Calculated properties

SeS (space group P2_12_12_1), substitutional P on the S site (site 2 of 2), sublattice concentration 1/16 / vdW-DF-C09 (remark: doubtful: it includes the strain energy of another functional's geometry) / ΔE_sub: 0.8 eV
BaCdS2 (001) (space group Pnma), 6.9 Å thick film / r2SCAN / IP: 6.2 eV
Ti2PtNiAl2 (11-20) (space group P-6m2), 8.7 Å thick film / HSE06 (remark: doubtful: it includes the strain energy of another functional's geometry) / surface formation energy: 2.1 J m⁻²
Ti2NiAl (100) (space group I4/mmm), 6.2 Å thick film / LDA / DOS near EF (about ±0.2 eV): 1.297 states/eV per atom
ReCr2O6 (space group P42/mnm), (100) surface, 4.5 Å film / r²SCAN+rVV10 / theoretical E_gap: 0.0 eV
rock-salt KBr (space group Fm-3m), (001) surface, 19.7 Å film / r2SCAN / electron affinity χ: 1.2 eV; vs observed: KBr (Fm-3m): electron affinity 0.9 eV (published photoelectric threshold minus luminescence-excitation gap)
MgZr3 (space group Pmmn) / LDA / Debye temperature from elastic constants: 337.1 K
Ti2Nb2GaC3 (space group P6_3/mmc), substitutional Zr on the Ti site, 8.33% Zr-doped / r2SCAN / a-axis lattice constant: 3.132 Å / c lattice constant: 23.63 Å / average distance from the impurity site to the 3 nearest atoms: 2.250 Å / volumetric strain based on volume per atom: 0.908 %
Sc3NiAl5 (space group P31m), neutral Al vacancy (9-fold site), cell size N_atoms = 27 / HSE06 / DOS near EF (about ±0.4 eV): 0.330 states/eV per atom
Sb3AsTe3 (space group C2/m), neutral Sb vacancy (site 1 of 3), cell size N_atoms = 42 / r2SCAN / DOS near EF (about ±0.4 eV): 0.217 states/eV per atom
cubic spinel MgV2O4 / HSE06 (remark: not the ground state) / DOS near EF (about ±0.4 eV): 0.021 states/eV per atom / near-EF spin polarization: 100 % / maximum local spin moment: 1.667 μB; vs observed: ordered moment 0.47 μB (for V, the component along c, at a low temperature, by neutron diffraction, on a single crystal)
M'-type LuTaO4, substitutional Mo on the Lu site, sublattice concentration 1/4 / mBEEF / theoretical widest band gap in the vicinity of the Fermi level: 2.082 eV / theoretical energy separation between the highest filled and lowest empty states: 1.947 eV
Ca2ZnGa3Al4 (space group P-4m2), neutral interstitial Ga, cell size N_atoms = 30 / HSE06 / DOS near EF (about ±0.4 eV): 0.227 states/eV per atom
SrNiSnPb2 (space group I4mm) / r²SCAN+rVV10 / DOS near EF (about ±0.4 eV): 0.384 states/eV per atom
LaIrO4 (space group P2_1/c), substitutional Co on the Ir site, sublattice concentration 1/4 / vdW-DF-cx / DOS near EF (about ±0.4 eV): 0.735 states/eV per atom / near-EF spin polarization: -13.21 % / total spin magnetic moment of the cell: 1.552 μB / maximum local spin moment: 1.338 μB
TiVSn2Se8 (space group P1), substitutional I on the Se site (site 6 of 8), sublattice concentration 1/16 / MACE-MPA-0 (machine-learned potential) (remark: doubtful: it includes the strain energy of another functional's geometry) / ΔE_sub: -0.4 eV
AgAlS2 (space group P3m1) / PBEsol / a-axis lattice constant: 3.496 Å / c lattice constant: 6.754 Å; vs observed: a = 3.5, c = 6.84 Å (diffraction)
Y2Au (space group Pnma), substitutional Pd on the Au site, sublattice concentration 1/8 / r²SCAN-L / DOS near EF (about ±0.4 eV): 0.883 states/eV per atom
Fe2O3 (space group R-3c) / HSE06 (remark: doubtful: the run may have ended in a false, metastable or unconverged electronic or spin state) / net spin moment: 0.4 μ_B/atom; vs observed: saturation moment per atom 0.002 μB (α (hematite), in a saturating field, along perpendicular to [111], weak ferromagnetic moment of canted antiferromagnet)
hcp Ru (10-11), 6.1 Å thick film / PET-OMat-S (machine-learned potential) / surface formation energy: 2.9 J m⁻²
Mn3Ga2Al2 (space group C2/m) / LDA / net spin moment: 1.1 μ_B/atom
Zr4PdPt3In8 (space group I4/mmm) / PET-OMat-S (machine-learned potential) / mean atomic volume: 20 Å^3/atom
BaB2VO6 (space group R-3), substitutional Zn on the B site, sublattice concentration 1/8 / r2SCAN / total spin magnetic moment of the cell: 3 μB / maximum local spin moment: 0.928 μB
ZrNiGe half-Heusler (110), 6.2 Å thick film / r²SCAN-L (remark: doubtful: it includes the strain energy of another functional's geometry) / surface formation energy: 2.1 J m⁻²